DFT results

HSE06 predicts that alpha-SrSiO3 (C2/c) has a lattice constant a of 12.37 Å, a lattice constant b of 7.168 Å, a lattice constant c of 10.90 Å, a density of 3.631 g/cm³, a mean distance to the nearest neighbour of 1.782 Å and a β of the conventional cell of 111.6 °. Experiment gives it a = 12.305, b = 7.129, c = 10.861 Å (single crystal, single-crystal diffraction, on the paper's own axes) and a density of 3.65 g/cm³ (monoclinic).

HSE06 gives ZrNi2P2 (I4/mmm) ((100) in-plane biaxial strain of -0.5%) a density of states within about 0.2 eV of the Fermi level of 0.171 states/eV per atom, an energy relative to the unstrained cell of 0.749 meV/atom and a mean in-plane stress, positive in tension of -1.925 GPa.

TM gives GaN a volume of 11.4 Å³/atom. As measured, GaN (P63mc) has a volume of 11.52 Å³/atom (diffraction).

PBEsol predicts that LaYCuZn (F-43m) has a bulk modulus of 63 GPa.

LDA predicts that LuCo2Ge2 (I4/mmm) (+3% axial strain in the [001] direction) has a density of states within about 0.2 eV of the Fermi level of 0.505 states/eV per atom, an energy relative to the unstrained cell of 5.977 meV/atom and a uniaxial stress, positive in tension of 4.838 GPa.

r2SCANh+SOC predicts that Cs2TiBr5I (I4mm) ((110) in-plane biaxial strain of +1%) has a calculated smallest direct gap of 1.928 eV, an energy relative to the unstrained cell of 0.368 meV/atom and a mean in-plane stress, positive in tension of 0.155 GPa.

MACE-MPA-0+D3(BJ) (machine-learned potential) predicts that LiAgTa2O6 (R3) has a volume of 11.6 Å³/atom.

M06-HF predicts that chalcopyrite-type ZnSnP2 (under 3 GPa pressure) has a calculated band gap of 5.78 eV. As measured, ZnSnP2 (I-42d) at ambient pressure has a band gap of 1.66 eV (298 K, direct).

r2SCAN predicts that B2PSb (R3m) (+1.5% axial strain in the [0001] direction) has a volume of 15.0 Å³/atom.

AM05 predicts that WAl (Pm-3m) has a density of states within about 0.4 eV of the Fermi level of 1.094 states/eV per atom, a Drude plasma energy (mean over directions) of 7.708 eV, a resistivity times mean free path, ρλ (mean over directions) of 5.028 10⁻¹⁶ Ω m² and an energy relative to the P4/nmm structure of 457.9 meV/atom.

PBEsol gives Hg3Ag (Cmmm) (remark: without LO-TO splitting) a highest zone-center phonon frequency of 128 cm-1.

r2SCAN predicts that W2TaMo3 (P2/m) (same cell size and shape as Ti2TaMo3) has a mean distance to the nearest neighbour of 2.692 Å and a mean distance from the W site to its 14 nearest neighbours of 2.935 Å.

MS-PBEl gives NiAl2 (Pnnm) (on the lattice of NiSi2) a density of states within about 0.4 eV of the Fermi level of 0.469 states/eV per atom.

PBEsol gives Zn3Si2GeP6 (C2) a bulk modulus of 90 GPa.

SevenNet-0 (machine-learned potential) gives GaAlP2 (Cm) a volume of 20.9 Å³/atom.

PET-OMat-S (machine-learned potential) gives BaPt4Al (F-43m) a volume of 19.7 Å³/atom.

PET-OMat-S+D3(BJ) (machine-learned potential) predicts that ZnGeO3 (Amm2) has a volume of 14.5 Å³/atom.

RS-DDH predicts that ScGaN2 (P2/m) ((100) in-plane biaxial strain of -1.2%) has a calculated smallest direct gap of 2.351 eV.

MACE-MPA-0 (machine-learned potential) predicts that HfZrSb (C2/c) has a bulk modulus of 118 GPa.

PET-OMAD-S (machine-learned potential) gives In2AlNP2 (I-4m2) a volume of 20.1 Å³/atom.

PET-MAD-S 1.6 (machine-learned potential) predicts that chalcopyrite CuInS2 ((001) in-plane biaxial strain of -3%) has a mean lattice thermal conductivity at 300 K of 6.621 W/(m K), a lattice thermal conductivity across the c axis at 300 K of 6.012 W/(m K), a lattice thermal conductivity along the c axis at 300 K of 7.839 W/(m K) and a mean lattice thermal conductivity at 300 K with a single isotope of each element of 6.643 W/(m K). In experiments on unstrained CuInS2 (chalcopyrite, I-42d), the thermal conductivity is 0.037 W/(cm K).

PBEsol gives PdAu2Zn (I-4m2) a phonon-limited resistivity at 300 K of 4.6 μΩ cm.

MS-PBEl gives Cr2Ta2C3 (C2/m) ((010) in-plane biaxial strain of +1%) a density of states within about 0.2 eV of the Fermi level of 0.469 states/eV per atom.

LDA predicts that LuTi2Ga4 (I4/mmm) (+3.6% axial strain in the [001] direction) has a calculated band gap of 0.00 eV.

PBEsol predicts that Cd5ZnTe2S2Se2 (Cm) has a bulk modulus of 51 GPa.

r2SCAN predicts that VRhSb (F-43m) (remark: without LO-TO splitting) has a highest zone-center phonon frequency of 214 cm-1.

PBEsol gives K2MnCl4Br2 (I4/mmm) ((001) in-plane biaxial strain of -1.2%) a lowest optical phonon at the zone centre (negative if imaginary) of -27.78 cm⁻¹.

PBEsol gives alpha-V2O5 (Pmmn) (remark: without LO-TO splitting) a highest zone-center phonon frequency of 1032 cm-1. Experiment gives it a highest zone-centre phonon of 996 cm⁻¹ (layered V2O5 (PDF 41-1426), powder, operando Raman spectroscopy).

PBEsol gives CaMg3Se4 (Cm) (under 1 GPa pressure) a volume of 25.4 Å³/atom.

r2SCAN+D3(BJ) predicts that Zn5S2Se2Te (R3m) (+3% equibiaxial strain in (10-10), other strain components zero) has a calculated smallest direct gap of 0.514 eV.

r2SCAN+D4 predicts that K4H2ClBr (P2/m) has a calculated band gap of 4.16 eV.

rSCAN predicts that PdSn2 (Fm-3m) has a volume of 22.7 Å³/atom. In experiments on PdSn2 (I41/acd), the volume is 21.37 Å³/atom (diffraction).